DFT results

(11-20)-oriented CuPt-type GaInAs<sub>2</sub> surface, 4.2 Å thin film | GGA-PBEsol | VBM depth below vacuum 5.25 eV
Hg2PBr (space group R3m), (11-20) surface, 6.5 Å film | PW91 | VBM depth below vacuum 5.82 eV
(11-20)-oriented rhombohedral PbSn<sub>4</sub>S<sub>3</sub>Te<sub>2</sub> surface (space group R3m), 8.6 Å thin film | PW91 | VBM depth below vacuum 4.49 eV
tetragonal SiSe<sub>2</sub> (silicon diselenide) (space group I-42d), (110) facet, 8.0 Å thin film | r²SCAN | VBM depth below vacuum 6.46 eV
(110)-oriented tetragonal SnSiO<sub>4</sub> surface (space group I4<sub>1</sub>/amd), 7.0 Å thin film | GGA-PBEsol | VBM depth below vacuum 7.89 eV
MgZnO2 (space group P3m1), (11-20) surface, 8.2 Å film | WC | VBM depth below vacuum 5.52 eV
GaAlSeS, sheet | GGA-PBEsol (remark: doubtful) | VBM depth below vacuum 6.01 eV
(11-20)-oriented trigonal Ga<sub>2</sub>InAs<sub>3</sub> surface (space group P3m1), 6.3 Å thin film | GGA-PBE | VBM depth below vacuum 5.00 eV
(100)-oriented orthorhombic Al<sub>2</sub>SeS surface (space group Pmn2<sub>1</sub>), 11.2 Å thin film | PBE0@PBE | VBM depth below vacuum 6.08 eV
tetradymite Bi<sub>2</sub>Te<sub>2</sub>S, sheet, N = 2 layers | HSEsol | VBM depth below vacuum 5.67 eV
monoclinic Mo<sub>2</sub>S<sub>3</sub>Se (space group Cm), sheet, N = 2 layers | LDA (remark: doubtful) | VBM depth below vacuum 5.83 eV
(11-20)-oriented trigonal ZnMgSSe surface (space group P3m1), 8.1 Å thin film | RPBE | VBM depth below vacuum 6.02 eV
(001)-oriented α-cristobalite silica surface (space group P4<sub>1</sub>2<sub>1</sub>2), 5.3 Å thin film | LDA | VBM depth below vacuum 8.25 eV; vs experiment: SiO2 (amorphous): ionisation energy = 9.4 eV
(11-20)-oriented trigonal HgCdSeTe surface (space group P3m1), 8.9 Å thin film | LDA | VBM depth below vacuum 5.62 eV
(10-10)-oriented rhombohedral AlScN<sub>2</sub> surface (space group R-3m), 4.4 Å thin film | RPBE | VBM depth below vacuum 3.29 eV
As2Sb2SeTeS4, sheet | GGA-PBEsol (remark: doubtful) | VBM depth below vacuum 5.43 eV
(11-20)-oriented rhombohedral CrLiSSe surface (space group R3m), 7.2 Å thin film | GGA-PBE | VBM depth below vacuum 4.61 eV
trigonal Al3BiAsSb (space group P3m1, no. 156), (11-20) face, 8.6 Å film | LDA | VBM depth below vacuum 4.97 eV
(010)-oriented monoclinic Ag<sub>3</sub>Na<sub>2</sub>Cl<sub>5</sub> surface (space group C2/m), 3.9 Å thin film | PBE+D3 | VBM depth below vacuum 5.47 eV
GaSe (gallium selenide), As-for-Se substitution in a sheet, 1 out of 18 | GGA-PBEsol | VBM depth below vacuum 5.51 eV
ZrTiO<sub>4</sub> (zirconium titanate), (001) film, thickness ≈ 8 Å, indexed as {001} in the underlying tetragonal cell, Se substituted for the outermost O | GGA-PBE | VBM depth below vacuum 6.16 eV
(11-20)-oriented h-magnesium oxide surface, 10.5 Å thin film | GGA-PBE | VBM depth below vacuum 5.25 eV; vs experiment: MgO (Fm-3m): ionisation energy = 9.1 eV (UPS)
(11-20)-oriented wurtzite cadmium selenide surface (space group P6<sub>3</sub>mc), 4.3 Å thin film | GGA-PBEsol | VBM depth below vacuum 5.91 eV; vs experiment: CdSe (P63mc): ionisation energy = 6.62 eV (photoemission)
(001)-oriented B1 zinc oxide surface, 4.3 Å thin film | GGA-PBE | VBM depth below vacuum 5.19 eV; vs experiment: ZnO (P63mc): ionisation energy = 8 eV (approximate)
(110)-oriented orthorhombic PdCdO<sub>2</sub> surface (space group Pmna), 7.0 Å thin film | LDA | VBM depth below vacuum 5.61 eV
(11-20)-oriented trigonal Ca<sub>2</sub>BaSb<sub>2</sub> surface (space group P-3m1), 5.1 Å thin film | HSE06@PBE | VBM depth below vacuum 3.95 eV
(11-20)-oriented wurtzite gallium arsenide surface, 10.2 Å thin film | r²SCAN | VBM depth below vacuum 5.36 eV; vs experiment: GaAs (phase not stated): ionisation energy = 5.47 eV (photothreshold)
SiSSe, sheet | GGA-PBEsol (remark: doubtful) | VBM depth below vacuum 5.87 eV
(110)-oriented zinc-blende copper(I) chloride surface, 9.4 Å thin film | GGA-PBEsol | VBM depth below vacuum 5.28 eV
Pt2PBr (space group R3m), sheet, 3 layers | PBE+D3(BJ) (remark: doubtful) | VBM depth below vacuum 5.48 eV
(010)-oriented monoclinic PbSnSTe surface (space group Cm), 4.4 Å thin film | GGA-PBE | VBM depth below vacuum 4.71 eV
(11-20)-oriented rhombohedral Cd<sub>2</sub>SSe surface (space group R-3m), 7.9 Å thin film | revPBE | VBM depth below vacuum 5.09 eV